DFT results

Compound & Symmetry & System & Functional & Remark & Mean atomic volume [Å³ per atom] & experiment \\
\hline
LuSb2O4Cl & P4/mmm & +1.6% biaxial strain in the (100) plane & DFT (PBEsol) & - & 15.3 & - \\
LaNi2Ge2 & I4/mmm & - & DFT (r2SCAN) & - & 17.3 & - \\
TaAs & I4$_{1}$md, #109 & under 12 GPa & DFT (LDA) & - & 15.7 & - \\
NiAs-type SnCu & P63/mmc & - & SCAN & - & 18.3 & volume = 19.33 Å³/atom (diffraction) \\
ScHfTi$_{2}$C$_{4}$ & P2/m, #10 & - & SevenNet-l3i5 (machine-learned potential) & - & 11.4 & - \\
Nd$_{3}$InN & Pm$\bar{3}$m, #221 & - & LDA+U & - & 23.5 & volume = 24.70 Å³/atom (diffraction) \\
AlB$_{3}$N$_{4}$ & P$\bar{4}$m2, #115 & uniaxial strain ∥ [110]: +3% & GFN1-xTB (tight binding) & - & 7.3 & - \\
Hg3SSe2 & P3m1 & -2.4% uniaxial strain along [11-20] & GAM & - & 31.0 & - \\
AuAgF$_{6}$ & R$\bar{3}$, #148 & - & WC & doubtful: it relaxed to a cell whose proportions differ from the given one's by over 8% & 13.8 & - \\
LaScPt$_{2}$Zn & I$\bar{4}$m2, #119 & - & DFT (PBEsol) & - & 20.3 & - \\
Hf3ZrO & Pm-3m & - & SCAN & - & 18.0 & - \\
RbSnAs & P3m1 & - & DFT (LDA) & - & 31.4 & - \\
Ta2NbGe6 & C222 & - & hybrid DFT (HSE06) & - & 16.0 & - \\
NbPt$_{2}$Ag & P4/mmm, #123 & - & r2SCAN+SOC & - & 16.4 & - \\
Pb$_{5}$SnSe$_{6}$ & P$\bar{3}$m1, #164 & - & DFT (PBEsol) & - & 28.0 & - \\
ordered Ga$_{1.5}$Al$_{0.5}$PBi & R3m, #160 & - & SG4 & - & 25.4 & - \\
Cu$_{2}$ZnPbSe$_{4}$ & I$\bar{4}$, #82 & under 4 GPa & HISS & - & 22.4 & - \\
CrRu2Ga & Fm-3m & - & DFT (r2SCAN) & doubtful & 13.2 & - \\
InSbGeS$_{4}$ & R3m, #160 & - & r2SCAN+rVV10 & - & 22.2 & - \\
RbMgSbI$_{6}$ & P312, #149 & - & r2SCAN-L & - & 45.3 & - \\
CdIn$_{2}$S$_{4}$ & I$\bar{4}$2m, #121 & - & DFT (r2SCAN) & - & 26.0 & CdIn2S4 (Fd-3m): volume = 22.48 Å³/atom (diffraction) \\
LiCeS2 & R-3m & - & hybrid DFT (HSE06) & - & 22.5 & - \\
ordered Sn$_{0.6}$Si$_{0.4}$ & Imm2, #44 & - & GFN1-xTB (tight binding) & - & 28.5 & - \\
ordered HgS$_{0.25}$Se$_{0.25}$Te$_{0.5}$ & I$\bar{4}$2m, #121 & uniaxial strain ∥ [110]: +1.2% & DFT (PBEsol) & - & 30.7 & - \\
La$_{2}$Ga$_{3}$C & Imm2, #44 & - & DFT (PBEsol) & - & 19.9 & - \\
GdScO$_{2}$ & R$\bar{3}$m, #166 & - & MS-B86bl & - & 17.7 & - \\
TaNbW$_{3}$ & I4mm, #107 & - & DFT (r2SCAN) & - & 16.6 & - \\
KCa$_{2}$InBr$_{6}$ & R3, #146 & - & B1WC & - & 34.0 & - \\
V$_{2}$ZnN & P6$_{3}$/mmc, #194 & - & DFT (PBEsol) & - & 11.3 & - \\
AlB2-type YB$_{2}$ & - & - & DFT (PBEsol) & - & 11.8 & volume = 12.12 Å³/atom (diffraction) \\
Pt3CdAg & P2/m & - & PET-MAD-S 1.6 (machine-learned potential) & - & 16.3 & - \\
Sc2S & P4/nmm & - & DFT (PBEsol) & - & 20.0 & - \\